Simulation summary

stannite Cu2ZnGeSe4 by PBE+D3 => bulk elastic modulus 69 GPa
MnP-type NiSi (Pnma), +1.2% biaxial strain in the (001) plane by PBEsol => calculated energy gap 0.00 eV; vs expt.: unstrained NiSi (Pnma): band gap 0 eV (a metal, no gap)
SnPtSe4, 2D sheet, -1% in-plane biaxial strain by PBEsol => ⟨d_NN⟩ 2.532 angstrom, thickness d from the bottommost to the topmost atom 3.034 angstrom, d_min(Sn–first shell) 2.672 angstrom, longest center-to-vertex distance in the Sn coordination polyhedron 2.692 angstrom
beta-cristobalite SiO2 (I-42d), +0.5% biaxial strain parallel to (001) by PBE => average volume per atom 15.8 Å³/atom; vs expt.: unstrained SiO2 (P3221): volume 12.54 Å³/atom (diffraction)
NiCu9 (P-6m2), +2% [11-20] uniaxial strain, lateral dimensions fixed by EAM (force field) => E(ε) − E(0) 2.760 meV atom⁻¹, σ (uniaxial, tension positive) 3.607 GPa
VAsP (Pnma) by PBE => E_form -0.38 eV per atom
W3MoSe6Te2 (P3m1), (0001) biaxial strain, ε_∥ = +1.5%, ε_⊥ = 0 by PBE+D3(BJ) (remark: doubtful) => electron effective mass m* 0.70 m_0
Sr2AlTaO6 (P4/mmm) by r2SCAN (remark: doubtful) => directional harmonic mean hole mass ⟨1/m_h*⟩⁻¹ 1.263 m_0
LiNO3 (R-3c), [11-20] axis strained uniaxially by +0.5% by PBE0@PBE => calculated energy gap 6.04 eV
KPtS6I (P312), -1.5% biaxial strain parallel to (10-10) by MACE-MPA-0 (machine-learned potential) => E(ε) − E(0) 1.154 meV atom⁻¹, direction-averaged in-plane stress σ_ip (positive for tension) -0.407 GPa
SnGeSeTe, 2D sheet, uniaxially strained by -0.8% along a shortest lattice vector by rev-vdW-DF2 => in-plane strain perpendicular to the loading direction 0.956 %
TaW2Mo (P2/m), +2.25% biaxial strain in the (001) plane by PBE => calculated energy gap 0.00 eV
Zr2AgIn (P4mm) by LDA => average volume per atom 20.1 Å³/atom
Pb3HfTi2O9 (Cmm2) by PBEsol => mass per unit volume 8.832 g cm⁻³, ⟨d_NN⟩ 2.024 angstrom, unit-cell parameter a 5.585 angstrom, lattice parameter b 16.75 angstrom, cell parameter along the c axis 4.179 angstrom, Hf-site bond length averaged over the 6 nearest neighbours 2.073 angstrom
cubic perovskite CsHgF3 (Pm-3m) by HSE06@PBE => calculated energy gap 2.58 eV
MoB (I41/amd), -2.4% biaxial strain in the (001) plane by PET-OMAD-S (machine-learned potential) => average volume per atom 9.9 Å³/atom; vs expt.: unstrained MoB (I41/amd): volume 10.23 Å³/atom (diffraction)
TaN (P6_3/mmc) by PW91 (remark: doubtful: it includes the strain energy of another functional's geometry) => energy relative to the P-62m phase 264.1 meV atom⁻¹
Ti7C3N4 (R3m), +1.5% biaxial strain in the (11-20) plane by PBEsol => average volume per atom 9.8 Å³/atom
SrBi2 (Cmcm) by r2SCAN (remark: doubtful) => density of states N(E) averaged over approximately E_F ± 0.2 eV 0.359 states/eV per atom
alpha-Ti (P6_3/mmc), +1% biaxial strain parallel to (0001) by PBEsol => calculated energy gap 0.00 eV; vs expt.: unstrained Ti (P63/mmc): band gap 0 eV (a metal, no gap)
Ru2Co (P6_3/mmc) by SevenNet-l3i5 (machine-learned potential) => E_form -0.06 eV per atom
Mg6ZnO7 (R-3m), [11-20] axis strained uniaxially by +2% by r2SCAN => cell parameter along the c axis 50.92 angstrom, mass per unit volume 4.048 g cm⁻³, ⟨d_NN⟩ 2.090 angstrom, d_min(Zn–first shell) 2.105 angstrom, longest center-to-vertex distance in the Zn coordination polyhedron 2.155 angstrom, mean lateral strain ε_lat -0.377 %
LiAlF4 (P-43m) by rSCAN => calculated energy gap 8.16 eV
HfN (P-6m2) by PBE => mass per unit volume 13.22 g cm⁻³, ⟨d_NN⟩ 2.305 angstrom, unit-cell parameter a 3.098 angstrom, cell parameter along the c axis 2.908 angstrom, shortest Hf nearest-neighbor distance 2.305 angstrom; vs expt.: HfN (cubic, Fm-3m): density 13.94 g/cm³ (theoretical density)